When rhombohedral CaMg in R-3m, No. 166 (C2/m order) is calculated with DFT (PBE), the mean atomic volume is 33.0 Å³/atom.

When tetragonal hafnium titanate (HfTiO4) in I4_1md, No. 109 (+2.25% biaxial strain in the (001) plane) is calculated with SevenNet-0 (machine-learned potential), the mean atomic volume is 12.1 Å³/atom.

We ran DFT (PBE) on monoclinic BrHgN in P2_1/c, No. 14 (at 4 GPa) and found that its mean atomic volume is 25.3 Å³/atom.

When monoclinic lithium tetrachlorogallate (LiGaCl4) in C2/m, No. 12 (-1.5% uniaxial strain along [010]) is calculated with PBE+D3(BJ), the mean atomic volume is 20.9 Å³/atom.

We ran DFT-LDA on orthorhombic caesium lead triiodide (CsPbI3) in Pnma, No. 62 and found that its mean atomic volume is 41.2 Å³/atom. As measured, it has a volume of 44.51 Å³/atom (295 K, diffraction).

We ran PW91 on Na3SI in Pm-3m (started as Pm-3m) and found that its mean atomic volume is 30.3 Å³/atom.

We ran r2SCAN+D3(BJ) on cubic cesium silicofluoride (Cs2SiF6) in Fm-3m, No. 225 (+1% uniaxial strain along [111]) and found that its mean atomic volume is 19.1 Å³/atom. In the lab, unstrained Cs2SiF6 (Fm-3m) shows a volume of 19.52 Å³/atom (diffraction).

We ran SevenNet-0 (machine-learned potential) on tetragonal AgAl2Ti in P4/mmm, No. 123 and found that its mean atomic volume is 16.6 Å³/atom.

We ran DFT (PBEsol) on trigonal Ga3InN4 in P3m1, No. 156 (+1% biaxial strain in the (0001) plane) and found that its mean atomic volume is 12.5 Å³/atom.

We ran MACE-MPA-0 (machine-learned potential) on Pd6Ge2Si in P-6 (+0.5% biaxial strain in the (0001) plane) and found that its mean atomic volume is 15.2 Å³/atom.

When Hg2BrI in I4mm is calculated with DFT (PBEsol), the mean atomic volume is 32.1 Å³/atom.

We ran PBE+D3(BJ) on trigonal mercury monoxide (HgO) in P3_221, No. 154 (+1.5% biaxial strain in the (0001) plane) and found that its mean atomic volume is 17.3 Å³/atom. Experiment gives unstrained HgO (Imm2) a volume of 16.13 Å³/atom (diffraction).

We ran MACE-MPA-0 (machine-learned potential) on orthorhombic AlN4Sc3 in Pmmm, No. 47 (+0.75% biaxial strain in the (100) plane) and found that its mean atomic volume is 10.9 Å³/atom.

When cubic magnesium telluride (MgTe) in Fm-3m, No. 225 (started as P3121) is calculated with PBE+D3, the mean atomic volume is 25.9 Å³/atom. Experimentally, MgTe (P63mc) has a volume of 33.00 Å³/atom (diffraction).

When orthorhombic NaO4VY in Pbcm, No. 57 is calculated with PBE+U, the mean atomic volume is 12.6 Å³/atom.

We ran rSCAN on B20 cobalt monosilicide and found that its mean atomic volume is 10.6 Å³/atom.

When tetragonal niobium(III) nitride (NbN) in I4_1md, No. 109 is calculated with PET-OMAD-S+D3(BJ) (machine-learned potential), the mean atomic volume is 10.4 Å³/atom. Measurements on NbN (Fm-3m) find a volume of 10.47 Å³/atom (diffraction).

We ran PBE+U on NaO6Si2V pyroxene and found that its mean atomic volume is 11.2 Å³/atom. Experimentally, it has a volume of 10.70 Å³/atom (diffraction).

When monoclinic Pb3S5SeSn3 in Cm, No. 8 (-3% biaxial strain in the (001) plane) is calculated with DFT (PBEsol), the mean atomic volume is 24.5 Å³/atom.

We ran DFT (PBEsol) on NiO in R-3m (+1% uniaxial strain along [11-20]) and found that its mean atomic volume is 8.8 Å³/atom. Experiment gives unstrained NiO (Fm-3m) a volume of 9.11 Å³/atom (diffraction).

When Ca2PbTiO6 in I4/m is calculated with DFT (PBE), the mean atomic volume is 13.1 Å³/atom.

When cubic AgInLi2 in F-43m, No. 216 is calculated with DFT (PBE), the mean atomic volume is 18.0 Å³/atom. Experimentally, it has a volume of 17.74 Å³/atom (diffraction).

When orthorhombic NbSi6Ta2 in C222, No. 21 (+1.6% biaxial strain in the (001) plane) is calculated with DFT (PBE), the mean atomic volume is 15.1 Å³/atom.

We ran PET-OMat-S (machine-learned potential) on trigonal Ba3SeTe2 in P3m1, No. 156 (P3m1 order with 31% unlike pairs) and found that its mean atomic volume is 42.2 Å³/atom.